First-principles data

Experiment gives VCo3 (Pm-3m) a = 3.562 Å (polycrystal, X-ray diffraction).
Q: What does r2SCAN give for L12 VCo$_3$?
A: The lattice constant a is 3.477 angstrom, the density ρ is 8.996 g/cm³, the average nearest-neighbor distance ⟨d$_{NN}$⟩ is 2.459 angstrom, the minimum first-shell coordination distance d$_{min}$ of V is 2.459 angstrom and the d$_{max}$ from V to its first coordination shell is 2.459 angstrom.

Task: estimate the PBEsol result for Ag$_4$InSn$_2$Sb [I4/mmm, #139].
Answer: lowest Γ-point phonon frequency excluding acoustic modes (imaginary reported as negative) -42.68 cm⁻¹

Task: estimate the HSEsol result for TiFePd2 [I4/mmm].
Answer: computed E$_g$ 0.00 eV

Q: What does PBEsol+DMFT give for VMnFeGa [F$\bar{4}$3m, #216]?
A: The highest long-lived on-site d-electron moment in the paramagnetic (PM) phase is 0.685 μB, the largest instantaneous d-shell moment m$_{inst}$ is 2.037 μB and the QP mass enhancement is 1.623.

Task: estimate the optB88-vdW result for Nb$_2$ZrTaW$_4$Si$_4$ [Amm2, #38].
Answer: mean atomic volume 15.9 Å3/atom

Q: What does DD-r2SCANH give for CsKCuBrCl$_6$ [P4$_2$/mmc, #131]?
A: The computed E$_g$ is 1.51 eV.

Q: What does r2SCAN give for BaPbTa$_2$O$_6$ [P4/mmm, #123] (+1% biaxial strain in the (001) plane)?
A: The mean atomic volume is 13.7 Å3/atom.

Task: estimate the MS0 result for Zr$_2$N$_2$O [I4/mmm, #139].
Answer: computed E$_g$ 2.05 eV

Q: What does r2SCAN+rVV10 give for ScGeSe3 [Cmc21]?
A: The heat of formation is -1.03 eV atom⁻¹.

Task: estimate the PET-MAD-S 1.6 (machine-learned potential) result for Ni$_2$Au$_3$CuSn$_6$ [P$\bar{3}$1c, #163].
Answer: mean atomic volume 19.9 Å3/atom

Q: What does MACE-MPA-0 (machine-learned potential) give for InAl3N2As2 [R3m]?
A: The heat of formation is -0.45 eV atom⁻¹.

Task: estimate the r2SCAN result for PbGe$_3$O$_8$ [C2/m, #12] (+1.6% uniaxial strain along [010], other dimensions held).
Answer: electron effective mass 0.17 m_0